F3 La1 in P6_3/mmc, -1% axial strain in the [0001] direction
functional: QSGW
calculated minimum direct band gap: 12.79 eV
median of the optical transition energies: 18.42 eV
measured: unstrained F3 La1 (P-3c1): band gap = 9.7 eV

TeO2 in C2/c
functional: r2SCAN+D3(BJ)
a-axis lattice constant: 7.216 Å
lattice constant b: 4.942 Å
cell parameter along the c axis: 5.250 Å
mass per unit volume: 5.768 g/cm^3
mean nearest-neighbour distance: 1.918 Å
angle between the a and c axes of the conventional cell: 101.0 degrees
measured: TeO2 (paratellurite, P41212): density = 6 g/cm³ (293 K)

ordered W0.5Mo0.5Co4Al in P3m1
functional: LDA
calculated band gap Eg: 0.0 eV

Cu1 O7 S2 in P-1, pressurized to 9 GPa
functional: GAM
net spin moment: 0.1 μB/atom

F7 In1 K1 Tl1 in Immm, Imm2 ordered phase, 100% dissimilar pairs
functional: B1WC
remark: doubtful: it includes the strain energy of another functional's geometry
ΔE relative to the Amm2 configuration: -2.699 meV/atom

Li2 Mg1 S4 Si1 in I-4
functional: PET-MAD-S 1.6 (machine-learned potential)
atomic volume: 20 Å³/atom

TaCo5 in C2/m
functional: SOGGA
heat of formation: -0.1 eV/atom

Ti3Cu4 in I4/mmm, +1.2% biaxial strain in the (001) plane
functional: PET-OMat-S (machine-learned potential)
atomic volume: 14 Å³/atom
measured: unstrained Ti3Cu4 (I4/mmm): volume = 13.86 Å³/atom (diffraction)

InN in P63/mmc
functional: r²SCAN
mass per unit volume: 8.211 g/cm^3
mean nearest-neighbour distance: 2.355 Å
a-axis lattice constant: 3.263 Å
cell parameter along the c axis: 5.652 Å
closest interatomic contact involving indium: 2.355 Å
measured: InN (wurtzite, P63mc): density = 6.88 g/cm³ (300 K)

Ge4 Si1 Sn7 in P3m1
functional: PET-OMat-S (machine-learned potential)
atomic volume: 31 Å³/atom

Ta2W3Mo2 in R-3m, +1% biaxial strain in the (0001) plane
functional: HSE06
atomic volume: 16 Å³/atom

Al3 Ru2 in I4/mmm, -0.5% biaxial strain parallel to (001)
functional: OFR2
density of electronic states g(E) within roughly 0.2 eV on either side of the Fermi level: 0.262 states/eV per atom
elastic strain energy: 0.904 meV/atom
average in-plane stress (tensile positive): -1.950 GPa

BiPO4 in Cmcm
functional: PBEsol
heat of formation: -2.0 eV/atom
measured: BiPO4 (monoclinic, P21/c): formation enthalpy = -1173 kJ/mol

TaNi2 in Fd-3m
functional: EAM (force field)
atomic volume: 13 Å³/atom
measured: TaNi2 (I4/mmm): volume = 13.11 Å³/atom (diffraction)

Au1 Cl1 S2 in C222_1, +1% strain along [100], no Poisson relaxation
functional: r2SCAN+D3(BJ)
median of the optical transition energies: 2.468 eV
elastic strain energy: 0.780 meV/atom
applied uniaxial stress (σ > 0 for tension): 1.170 GPa

C3 Cr1 Ti1 W1 in P-6m2, P-6m2 ordered phase, 14% dissimilar pairs
functional: optB86b-vdW
net spin moment: 0.1 μB/atom

Zr4C3 in R-3m
functional: r2SCAN+rVV10
atomic volume: 15 Å³/atom

Al1 Ba2 Zn1 in Imm2
functional: PBEsol
remark: without LO-TO splitting
highest phonon wavenumber at q = 0 (without LO–TO splitting): 229 cm-1

CH4 in I-43m, pressurized to 1 GPa
functional: HSE06+BSE
lowest direct exciton binding energy: 1.740 eV
EX (lowest bright state): 7.960 eV
refractive index n at 589 nm with electron-hole interaction: 1.580

Zr6AuSn in Pm-3
functional: HSE06
density of electronic states g(E) within roughly 0.2 eV on either side of the Fermi level: 0.356 states/eV per atom

Rb2VBr5 in I4mm
functional: mBEEF
remark: doubtful: the average over energy may be far from the value at the Fermi level itself, and can even change the other way
density of electronic states g(E) within roughly 0.2 eV on either side of the Fermi level: 0.697 states/eV per atom

La1 Lu3 O9 Y2 in Cm
functional: HSE06
calculated band gap Eg: 5.4 eV

Cu6 Mo1 O8 in Pm-3, -2.4% axial strain in the [110] direction
functional: r²SCAN
atomic volume: 11 Å³/atom

Ba2 Br1 K1 O6 in R-3, lattice parameters set to KBa2O6I values
functional: r²SCAN
photon energy at which the absorption coefficient reaches 10 μm⁻¹: 3.352 eV
power reflection coefficient at 589 nm: 11.54 %
n(589 nm): 2.029
imaginary part of the refractive index at 589 nm: 0.011
n(193 nm): 2.427
imaginary part of the refractive index at 193 nm: 0.329